DFT results

According to r²SCAN, rock salt ScSb (Fm-3m, #225) has an electron-phonon coupling constant λ of 0.093 and an electrons' mean free path at 300 K of 31.12 nm.

At the r²SCAN level, fcc Ir (Fm-3m, #225) (remark: doubtful) shows an electron-phonon coupling constant λ of 0.430. In experiments on it, the electron–phonon coupling constant is 0.33 (by McMillan's formula, from Tc and Debye temperature, assuming mu* = 0.13).

At the r²SCAN level, fluorite-type AuIn2 shows an electron-phonon coupling constant λ of 0.408 and an electrons' mean free path at 300 K of 15.22 nm.

According to r²SCAN, body-centered cubic V (at p = 8 GPa) (remark: doubtful) has an electron-phonon coupling constant λ of 1.725. As measured, V (Im-3m) at ambient pressure has an electron–phonon coupling constant of 0.82 (inversion of superconducting tunnelling spectra).

At the GGA-PBEsol level, HfWAlC (P-6m2) (remark: doubtful: the k-mesh, or the interpolation on it, may be too coarse) shows an electron-phonon coupling constant λ of 0.792.

At the GGA-PBEsol level, rock salt LaSe (Fm-3m, #225) shows an electron-phonon coupling constant λ of 0.372 and an electrons' mean free path at 300 K of 6.808 nm. Experiment gives LaSe (Fm-3m) an electron–phonon coupling constant of 0.42 (by McMillan's formula, quoted in Table S2 with specific-heat data).

At the GGA-PBEsol level, fcc Pt (+1.2% [110]/[001] shear strain) shows an electron-phonon coupling constant λ of 0.551 and an electrons' mean free path at 300 K of 5.859 nm. In the lab, unstrained Pt (Fm-3m) shows an electron–phonon coupling constant of 0.6 (empirical, from tunnelling, Tc and specific heat).

According to GGA-PBEsol, rock-salt ScP (Fm-3m) (at 16 GPa) has an electron-phonon coupling constant λ of 0.114 and an electrons' mean free path at 300 K of 36.60 nm.

According to r²SCAN, ordered Ta0.5Nb0.5Mo (Fm-3m, #225) (at the lattice parameters of TaWMo2) has an electron-phonon coupling constant λ of 0.266 and an electrons' mean free path at 300 K of 16.95 nm.

At the GGA-PBEsol level, rock salt HfN (Fm-3m, #225) shows an electron-phonon coupling constant λ of 0.724 and an electrons' mean free path at 300 K of 6.034 nm.

According to GGA-PBEsol, fcc La (Fm-3m, #225) (remark: doubtful) has an electron-phonon coupling constant λ of 3.087 and an electrons' mean free path at 300 K of 0.860 nm. Experiment gives La (α, P63/mmc) an electron–phonon coupling constant of 0.76.

At the r²SCAN level, Li (Fm-3m) (+3.6% biaxial strain in the (110) plane, other dimensions held) shows an electron-phonon coupling constant λ of 0.347 and an electrons' mean free path at 300 K of 13.05 nm. When unstrained Li (phase not stated) is measured, the electron–phonon coupling constant is 0.25 (point-contact (transport-like) lambda, free-electron model, point-contact spectroscopy).

According to GGA-PBEsol, KSn (Cmcm, #63) has an electron-phonon coupling constant λ of 0.274 and an electrons' mean free path at 300 K of 7.804 nm.

At the r²SCAN level, LaB6 (Pm-3m) (at 5 GPa) shows an electron-phonon coupling constant λ of 0.211 and an electrons' mean free path at 300 K of 27.00 nm. Experimentally, LaB6 (Pm-3m) at ambient pressure has an electron–phonon coupling constant of 0.33 (by McMillan's formula, from superconducting transition temperature).

At the r²SCAN level, LaTe (Fm-3m, #225) (at the lattice parameters of InTe) shows an electron-phonon coupling constant λ of 0.396 and an electrons' mean free path at 300 K of 7.263 nm.

At the GGA-PBEsol level, rock salt ScSe (Fm-3m, #225) (uniaxial strain ε = +0.75% along [110]) (remark: doubtful) shows an electron-phonon coupling constant λ of 1.127 and an electrons' mean free path at 300 K of 1.992 nm.

According to r²SCAN, Ti4CN3 (Pm-3m) has an electron-phonon coupling constant λ of 0.590 and an electrons' mean free path at 300 K of 4.683 nm.

According to r²SCAN, C15 LaRh2 (Fd-3m) (on the lattice of LaPt2) has an electron-phonon coupling constant λ of 0.349 and an electrons' mean free path at 300 K of 5.517 nm.

At the r²SCAN level, fluorite-type CoSi2 (at p = 4 GPa) shows an electron-phonon coupling constant λ of 0.374 and an electrons' mean free path at 300 K of 11.71 nm.

According to r²SCAN, AlB2-type ScB2 (P6/mmm, #191) (+2.25% [11-20]/[1-100] shear strain) has an electron-phonon coupling constant λ of 0.321 and an electrons' mean free path at 300 K of 13.39 nm.

At the GGA-PBEsol level, CsCl-type RuAl shows an electron-phonon coupling constant λ of 0.369 and an electrons' mean free path at 300 K of 8.803 nm.

At the GGA-PBEsol level, B2 RhAl shows an electron-phonon coupling constant λ of 0.117 and an electrons' mean free path at 300 K of 55.90 nm.

According to GGA-PBEsol, perovskite-type ScRh3B has an electron-phonon coupling constant λ of 0.287 and an electrons' mean free path at 300 K of 5.585 nm.

According to GGA-PBEsol, C54 TiSi2 (Fddd, #70) (uniaxial strain ε = +1.5% along [010]) has an electron-phonon coupling constant λ of 0.285 and an electrons' mean free path at 300 K of 11.71 nm.